1. lithium niobate-type MgGeO$_3$: r2SCAN V/N 9.4 Å³/atom [experiment: MgGeO3 (C2/c): volume 10.88 Å³/atom (293 K, diffraction)]
2. NiSi(BO$_3$)$_2$ in R$\bar{3}$: HSE06 ΔE$_f$ -2.37 eV/atom
3. Zr$_5$Co$_2$Pd$_{13}$ in P4/m, double counting: fixed, bands: pbesol, kelvin: 600: PBEsol+DMFT at 600 K with a fixed double counting magnetic-ion contribution to the states at the poorer edge of the DMFT gap (0 if there is no gap or a wide band sets it) 0.00 %
4. Mo$_2$O$_5$(001) slab in C2/m: r²SCAN+U E$_{surf}$ 0.18 J m-2
5. CuSc$_2$TaN$_4$ in Pbca: r2SCAN net spin moment 0.00 μ_B/atom
6. Ba2NiPdO5 in P-1: r²SCAN+U (remark: the magnetic order is undecided) net spin moment 0.03 μ_B/atom
7. Cs$_2$Hg$_2$S$_3$ in Amm2: r2SCAN ΔE$_f$ -0.80 eV/atom
8. BaSrYTaO$_6$ in R3: DD-RSH-CAM with spin-orbit coupling calculated bandgap 6.53 eV
9. Au$_6$AlP$_3$ in P$\bar{3}$m1: r²SCAN+rVV10 ΔE$_f$ 0.04 eV/atom
10. Zn$_3$RuO$_5$ in P6$_3$/mmc: r2SCAN ΔE$_f$ -1.29 eV/atom
11. Ti3Cr2PdGe3 in Amm2: r2SCAN calculated bandgap 0.00 eV
12. LaY$_2$P$_3$ in Immm: r²SCAN+rVV10 V/N 24.4 Å³/atom
13. Na$_3$PbTe in R$\bar{3}$m: r²SCAN+rVV10 net spin moment 0.00 μ_B/atom
14. Cs2AgMnCl6 in I4/mmm: HSE06 net spin moment 0.40 μ_B/atom
15. Fe$_4$Mo$_2$O$_9$ in P$\bar{1}$: r²SCAN+U bulk modulus B$_0$ 208 GPa
16. Co$_3$B$_2$ in C2/m: r2SCAN crystallographic density D$_x$ 7.94 g/cc, energy relative to the most stable decomposition products 57 meV per atom, cohesive energy of the solid 5.48 eV/atom, N(E$_F$) 0.49 per eV per atom